{"formula": "FeAl2", "sg": "P4/mmm, no. 123", "case": "Cu_Fe defect, sublattice concentration 1/8", "xc": "DFT (PBEsol)", "unit-cell parameter a [Å]": 4.128, "c [Å]": 2.634, "average nearest-neighbor distance at the 10-coordinate dopant site [Å]": 2.506, "ΔV/V (per-atom volumes) [%]": 0.402}
{"formula": "Ag5Cu2", "sg": "I4/mmm", "xc": "PET-MAD-S 1.6 (machine-learned potential)", "E_form [eV per atom]": 0.0}
{"formula": "SrCuSeF", "sg": "P4/nmm, no. 129", "xc": "DFT (LDA)", "computed minimum direct energy gap [eV]": 1.031, "measured": "SrCuSeF (P4/nmm): optical gap = 2.8 eV (at an unstated temperature, by optical transmission, on a film)"}
{"formula": "Ta2NbWC4", "sg": "R3m, no. 160", "case": "(11-20) surface, 4.7 Å thick film", "xc": "DFT (r2SCAN)", "mean nearest-neighbour distance [Å]": 2.136, "slab thickness d between the centres of the outermost atoms [Å]": 3.184, "minimum nearest-neighbour distance [Å]": 2.069}
{"formula": "Pt2Pd2Sn", "sg": "C2/m, no. 12", "xc": "TM", "density of states within about 0.2 eV of the Fermi energy [states/eV per atom]": 0.600}
{"formula": "Ti4SiC2As", "sg": "P-6m2, no. 187", "case": "(11-20) surface, 7.7 Å thick film", "xc": "DFT (LDA)", "remark": "doubtful: it includes the strain energy of another functional's geometry", "surface energy [J/m^2]": 2.6}
{"formula": "common salt (NaCl)", "sg": "Immm, no. 71", "case": "S_Cl defect, biaxial ε∥ = +0.75% on (110), doping level 1/16", "xc": "DFT (PBEsol)", "unit-cell parameter a [Å]": 3.965, "cell length b [Å]": 3.997, "c [Å]": 5.653, "average nearest-neighbor distance at the 6-coordinate dopant site [Å]": 2.855, "ΔV/V (per-atom volumes) [%]": 0.997}
{"formula": "YZnIn6", "sg": "P4/mmm, no. 123", "case": "Al_In defect (site 1 of 2), sublattice concentration 1/24", "xc": "OFR2", "density of states within about 0.4 eV of the Fermi energy [states/eV per atom]": 0.488}
{"formula": "AgGa2AsSe2", "sg": "I-4m2, no. 119", "case": "(100) surface, 10.0 Å thick film", "xc": "DFT (r2SCAN)", "mean nearest-neighbour distance [Å]": 2.447, "slab thickness d between the centres of the outermost atoms [Å]": 8.896, "minimum nearest-neighbour distance [Å]": 2.319}
{"formula": "Cd4HgS3Te2", "sg": "Cm, no. 8", "case": "neutral Hg_Cd defect (next to 3 S and 1 Te), calculated in a cell of 30 atoms", "xc": "hybrid DFT (HSE06)", "computed largest eigenvalue gap in the neighborhood of the Fermi level [eV]": 0.334, "computed ε(lowest unoccupied) − ε(highest occupied) [eV]": 0.334}
{"formula": "RuPt12Pd3", "sg": "P4/mmm, no. 123", "case": "Au_Pt defect (site 4 of 5), sublattice concentration 1/24", "xc": "hybrid DFT (HSE06)", "substitution energy E_sub [eV]": 0.5}
{"formula": "Nb2Ir2GaSb", "sg": "I-42d, no. 122", "xc": "hybrid DFT (HSE06)", "hole effective mass (harmonic mean over directions) [m0]": 0.421}
{"formula": "Ti3Pd3Ge2Si", "sg": "P-62m, no. 189", "case": "(10-10) surface, 5.7 Å thick film", "xc": "HSEsol", "remark": "doubtful: it includes the strain energy of another functional's geometry", "surface energy [J/m^2]": 2.3}
{"formula": "Hf8Co4CuRh3", "sg": "I4/mmm", "xc": "DFT (PBEsol)", "total magnetic moment per atom [Bohr magnetons per atom]": 0.1}
{"formula": "V5S8", "sg": "C2/m", "case": "Ta substituting for V (site 2 of 3), 1 in 10", "xc": "hybrid DFT (HSE06)", "remark": "doubtful: it includes the strain energy of another functional's geometry", "substitution energy E_sub [eV]": -2.6}
{"formula": "HgZn4Se2S2Te", "sg": "Pm, no. 6", "xc": "hybrid DFT (HSE06)", "remark": "doubtful: it includes the strain energy of another functional's geometry", "mixing energy relative to HgZn4Se4Te and HgZn4S4Te in the R3m structure [meV per atom]": 5.802}